Computed values

SrMgO2 in P3_121, trigonal / SevenNet-0 (machine-learned potential) / V/N: 16 A^3/atom
La2Ni2Ga in C2/c, monoclinic / r2SCAN / V/N: 20 A^3/atom
ScAu2Zn2Ga in P-3m1, trigonal / r2SCAN / V/N: 17 A^3/atom
La2FeCo3As2N2 in Cm, monoclinic / PBEsol / V/N: 14 A^3/atom
Y6NiSi2 in P-62m / optB86b-vdW / V/N: 24 A^3/atom
Ta2Pd4Ag3 in C2/m / PET-OMAD-S (machine-learned potential) / V/N: 16 A^3/atom
IrRh4 in R-3m / PBEsol / V/N: 14 A^3/atom
La3P2S in P-3m1, trigonal / PBEsol / V/N: 26 A^3/atom
Ca2CrN3 in P-1 / PBEsol / V/N: 13 A^3/atom; vs observed: volume = 13.78 Å³/atom (173 K, diffraction)
Cs2GaH4Cl in P4/mmm, tetragonal / HSE06 / V/N: 27 A^3/atom
Pb3CdSSe3 in Imm2 / r2SCAN+rVV10 / V/N: 27 A^3/atom
Ni4ZnAl3 in P4/mmm / SevenNet-0 (machine-learned potential) / V/N: 12 A^3/atom
Rh5SiGe2 in Pmc21 / r2SCAN / V/N: 14 A^3/atom
HfZr3S8 in Cm / PET-OMAD-S+D3(BJ) (machine-learned potential) / V/N: 21 A^3/atom
CaZn3In4N4 in I4mm / r2SCAN / V/N: 17 A^3/atom
Pt4Au in C2/m, monoclinic / HSE06 / V/N: 16 A^3/atom